Simulation summary

r²SCAN predicts that YCo9Si4 (space group I4/mcm) has a crystallographic density Dx of 7.20 g cm⁻³, a formation energy ΔEcp relative to the most competing phases of 9 meV per atom, a cohesive energy of 5.07 eV per atom and a DOS at EF of 0.33 per eV per atom.
r2SCAN+U gives CrAlF5 (space group C2/m, no. 12) a maximum on-site magnetic moment of 3.06 μ_B and a magnetisation μ0M of 0.51 T.
r²SCAN gives Cs5CuBi2 (space group R-3m) a ΔEf of -0.42 eV per atom.
PBEsol+DMFT at 600 K with a fixed double counting predicts that NiPd3Zn (space group I4mm) (double counting: fixed, kelvin: 600) has a magnetic-ion contribution to the states at the poorer edge of the DMFT gap (0 if there is no gap or a wide band sets it) of 0.0 %.
GGA-PBE predicts that CoMnCr4C2 (space group Pmn21, no. 31) has a ΔEf of -0.05 eV per atom.
r²SCAN gives CoNa2O3 (space group C2/m, no. 12) a computed band gap of 0.39 eV.
r2SCAN+rVV10 predicts that Pt3Tl2Se4 (space group P2/m, no. 10) has a bulk elastic modulus of 58 GPa.
r²SCAN predicts that HfPdS2 (space group Pnma, no. 62) has a bulk elastic modulus of 103 GPa.
r2SCAN+rVV10 predicts that Rb2AsTe3 (space group C2/m, no. 12) has a magnetization M of 0.00 μB per atom.
DD-r2SCANH gives AlScSi2O7 (space group C2, no. 5) a computed band gap of 8.39 eV.
a fit to the RPA's screening (on r2SCAN's bands) gives BiTeF (space group P63mc, no. 186) an inverse screening length μ of 1.16 Å⁻¹.
GGA-PBE gives Al4Cu9Pt3 (space group P-43m, no. 215) an atomic volume of 13.2 Å³ per atom.
r²SCAN gives CsAuTeO5 (space group C2/m) a magnetization M of 0.00 μB per atom.
r²SCAN gives IrOs5Ta2B (space group P4/nmm, no. 129) a bulk elastic modulus of 352 GPa.
r2SCAN+rVV10 predicts that FeMgCsP2 (space group P21/c, no. 14) has a magnetization M of 0.00 μB per atom.
GGA-PBEsol gives Zn5Te4S (space group I-4m2, no. 119) a crystallographic density Dx of 5.55 g cm⁻³.
r²SCAN gives GaCuTh (space group P63mc, no. 186) a magnetization M of 0.00 μB per atom.
Experimentally, NaMnO2 (C2/m) has a volume of 10.70 Å³/atom (diffraction). r2SCANh gives NaMnO2 (space group I41/amd) an atomic volume of 10.2 Å³ per atom.
GGA-PBE gives YRbO2 (space group P63/mmc, no. 194) a computed band gap of 3.80 eV.
r2SCAN+rVV10 predicts that Fe2LiNaSe4 (space group I-4, no. 82) has a crystallographic density Dx of 3.89 g cm⁻³ and a cohesive energy of 3.66 eV per atom.
r²SCAN gives PbAu2Ca2 (space group P4/mbm, no. 127) a modulus of rigidity (G) of 23 GPa and a tensile modulus of 61 GPa.
When CaH2 (Pnma) is measured, the volume is 11.98 Å³/atom (diffraction). GGA-PBE gives CaH2 (space group Fm-3m, no. 225) an atomic volume of 13.3 Å³ per atom.
GGA-PBE predicts that Rb3TaSe4 (space group I-43m) has a crystallographic density Dx of 4.13 g cm⁻³ and a cohesive energy of 3.74 eV per atom.
In experiments on In2HgSe4 (I-4), the volume is 28.00 Å³/atom (diffraction). the RPA on the volume (on PBEsol's orbitals) gives defect chalcopyrite In2HgSe4 an equilibrium volume V0 within the random phase approximation (RPA) of 28.28 Å³ per atom.
r2SCAN+U, by a search for non-collinear orders gives wurtzite MnO (space group P63mc, no. 186) a net moment μ_net with unconstrained spin directions of 0.00 μB per formula unit.
r²SCAN gives Ba2InBSe5 (space group Pmc21) a crystallographic density Dx of 4.89 g cm⁻³, a formation energy ΔEcp relative to the most competing phases of 24 meV per atom and a cohesive energy of 4.17 eV per atom.
r2SCAN+rVV10 gives SnCu3Mn5Ti (space group Cm, no. 8) a crystallographic density Dx of 7.28 g cm⁻³, a cohesive energy of 3.88 eV per atom and a DOS at EF of 0.41 per eV per atom.
GGA-PBE predicts that Pb2CuCa6P (space group P21/c, no. 14) has an atomic volume of 31.8 Å³ per atom.
GGA-PBE predicts that SrSiF6 (space group I4/m, no. 87) has a computed minimum vertical gap between the valence and conduction bands of 7.07 eV.
r²SCAN gives Ni3HfB2 (space group P6222, no. 180) a magnetization M of 0.00 μB per atom.
r2SCAN+rVV10 predicts that Bi2Au3Rb2Cs (space group P63/mmc, no. 194) has a ΔEf of -0.36 eV per atom.
r²SCAN predicts that Cs4P2O7 (space group Amm2) has a magnetization M of 0.00 μB per atom.